Computed values

Calculations on the point defect In$_\text{Pb}$ (next to 1 Se and 5 Te) in tetragonal SnPb$_3$SeTe$_3$ (P4/mmm) (site fraction 1/12) with PBE yield an a of 4.545 angstrom, a c lattice constant of 12.84 angstrom, an avg. dopant–NN distance (6 neighbors) of 3.194 angstrom and a relative change in volume per atom of -0.590 %. With PBEsol, we obtain for the (100) face of tetragonal ThBiSe (thorium bismuth selenide) (P4/nmm) (slab thickness = 10.8 Å) a density of states N(E) averaged over approximately E$_F$ ± 0.2 eV of 0.538 states/eV per atom. With rVV10, we obtain for GeBi2Te4 (R3m) an a of 4.422 angstrom, a c lattice constant of 42.31 angstrom, a density of 6.959 g/cm^3, a mean nearest-neighbour distance of 3.076 angstrom and an avg. interlayer spacing of 14.11 angstrom. In the lab, GeBi2Te4 (trigonal, R-3m) shows a density of 7.512 g/cm³ (X-ray density). With PBEsol, we obtain for the (110) surface of TiNiSi (F-43m) (7.8 Å film) a VBM depth below vacuum of 4.1 eV. With r2SCAN, we obtain for the neutral point defect O$_\text{i}$ in monoclinic Ta$_3$SbO$_{10}$ (Pm) (28-atom host supercell, chemical potentials taken from the elemental phases) (remark: doubtful: it includes the strain energy of another functional's geometry) a ΔE$_f$ of 1.2 eV. With PBE, we obtain for trigonal ZrHfCN (P3m1) a bulk modulus B of 233 GPa. With AM05, we obtain for the neutral point defect H$_\text{i}$ in Ti$_2$CSn MAX phase (P6$_3$/mmc) (32-atom host supercell, chemical potentials taken from the elemental phases) (remark: doubtful: it includes the strain energy of another functional's geometry) a ΔE$_f$ of 0.6 eV. With PBE, we obtain for a fcc Ca(110) slab (slab thickness = 5.9 Å) a mean nearest-neighbour distance of 3.770 angstrom, a film thickness measured between the outermost atomic centers of 3.723 angstrom and a separation of the closest pair of atoms of 3.723 angstrom. With LDA, we obtain for the point defect O$_\text{F}$ (1-fold site) in tetragonal SnF$_4$ (tin fluoride) (I4/mmm) (doped with 25% oxygen and biaxially strained by +0.8% in the (001) plane) (remark: doubtful: differences from other cells or methods may come from unequal k-meshes, smearings or other settings) a maximum site-projected spin moment of 0.885 μ_B. Calculations on the point defect Eu$_\text{Rb}$ (next to 4 As, 4 Ca, 4 Rb and 2 Sb) in tetragonal ordered RbCaAs$_{0.5}$Sb$_{0.5}$ (P4mm) (+1.5% biaxial strain in the (001) plane, 1/8 doping) with PET-OMat-S (machine-learned potential) yield a substitution energy of 0.5 eV. With HSE06, we obtain for the (010) surface of SnGeTe2 (Cm) (4.3 Å film) a calculated E$_g$ of 0.9 eV. With PBE, we obtain for the point defect Sb$_\text{Se}$ in NaCl-type SnSe (25% Sb-doped) (remark: doubtful: the k-mesh, or the interpolation on it, may be too coarse) an a of 6.091 angstrom, an avg. dopant–NN distance (6 neighbors) of 3.046 angstrom and a relative change in volume per atom of 2.211 %. With PBE, we obtain for orthorhombic Zr$_2$SnPbH$_6$ (zirconium tin lead hydride) (Amm2) a ΔE$_f$ of -0.1 eV/atom. With PBE+D3(BJ), we obtain for the point defect Ta$_\text{Mo}$ in trigonal ordered W$_{0.5}$Mo$_{0.5}$S$_{1.5}$Se$_{0.5}$ (P3m1) (site fraction 1/4) a substitution energy of -0.6 eV. Calculations on a monoclinic Ru-Pt-Ni compound Ru$_2$PtNi(010) slab (Cm) (slab thickness = 5.3 Å) with r2SCAN yield a density of states N(E) averaged over approximately E$_F$ ± 0.2 eV of 1.461 states/eV per atom. With r2SCAN, we obtain for monoclinic Pt-Au compound Pt$_2$Au (C2/c) a density of 20.33 g/cm^3, a mean nearest-neighbour distance of 2.798 angstrom, an a of 4.907 angstrom, a b of 8.515 angstrom, a c lattice constant of 4.849 angstrom and a lattice parameter β (conventional cell) of 108.8 °. With r2SCAN, we obtain for the point defect Ta$_\text{Sc}$ in CsCl-type RuSc (site fraction 1/16) a density of states N(E) averaged over approximately E$_F$ ± 0.4 eV of 0.748 states/eV per atom. With PBE, we obtain for a rhombohedral CdSiN$_2$(11-20) slab (R3m) (slab thickness = 7.8 Å) (remark: doubtful: it includes the strain energy of another functional's geometry) a specific surface energy of 0.2 J/m^2. Calculations on a neutral O vacancy in CaPd3O4 (Pm-3n) (32-atom cell, from the pure elements) with RPBE (remark: doubtful: it includes the strain energy of another functional's geometry) yield a ΔE$_f$ of 2.4 eV. Calculations on hexagonal Fe$_3$Mn$_3$SbP$_2$ (P-6) with r2SCAN yield a ΔE$_f$ of -0.3 eV/atom. Calculations on the (0001) surface of Li3Bi (P63/mmc) (17.0 Å film) with r2SCAN+D3(BJ) yield an E$_{vac}$ − E$_{CBM}$ of 2.1 eV. With MACE-MPA-0 (machine-learned potential), we obtain for a monoclinic ordered Hf$_{0.5}$Zr$_{0.5}$O$_2$(100) slab (C2/m) (slab thickness = 5.9 Å) (remark: doubtful: the cells may differ in a second way, such as a distortion that only some of them made, so their differences needn't come from the stated change) a specific surface energy of 0.7 J/m^2. With PBE, we obtain for a trigonal ordered HgS$_{0.5}$Te$_{0.5}$(11-20) slab (P3m1) (slab thickness = 6.6 Å) a VBM depth below vacuum of 5.4 eV. With PBEsol, we obtain for the neutral point defect S$_\text{Sn}$ (site 1 of 2) in rhombohedral SnSSe (R3m) (24-atom host supercell, chemical potentials taken from the elemental phases) a ΔE$_f$ of 2.4 eV. With PBE, we obtain for Sb substituting for Se (site 1 of 2) in KNaLi2Se2 (P4mm) (1 in 8) a substitution energy of 3.1 eV. With r2SCAN, we obtain for the point defect Cl$_\text{S}$ (next to 3 Ti) in hexagonal Na$_2$CuTiS$_4$ (sodium copper titanium sulfide) (P-6m2) (25% Cl-doped) a density of states N(E) averaged over approximately E$_F$ ± 0.4 eV of 0.304 states/eV per atom. Calculations on an orthorhombic ordered Zr$_{0.5}$Ti$_{0.5}$O$_2$(100) slab (Pmn2$_1$) (slab thickness = 7.8 Å) with PBEsol yield a calculated direct gap E$_g$,dir of 3.885 eV. In the lab, bulk Zr0.5Ti0.5O2 (alloy, Pbcn) shows a band gap of 3.65 eV (diffuse reflectance at room temperature). With PBE, we obtain for a 2D form of ordered InTe$_{0.25}$S$_{0.75}$ a mixing enthalpy ΔH$_{mix}$ with respect to InTe and InS in the same 2D structure of 19.12 meV atom⁻¹. Calculations on HfZr2N3 (I4/mmm) with TPSS yield a density of states N(E) averaged over approximately E$_F$ ± 0.4 eV of 0.295 states/eV per atom. Calculations on the point defect In$_\text{Cd}$ in trigonal ordered Mg$_{0.5}$Cd$_{0.5}$S$_{0.5}$Se$_{0.5}$ (P3m1) (site fraction 1/9) with r2SCAN (remark: doubtful: it includes the strain energy of another functional's geometry) yield a substitution energy of 1.1 eV. With HSE06@PBE, we obtain for the (11-20) face of rhombohedral GaAlO$_3$ (gallium aluminum oxide) (R3c) (slab thickness = 9.8 Å) an E$_{vac}$ − E$_{CBM}$ of 4.4 eV. With HSEsol, we obtain for the (110) surface of chalcopyrite MgSiAs2 (I-42d) (8.4 Å film) a VBM depth below vacuum of 5.7 eV.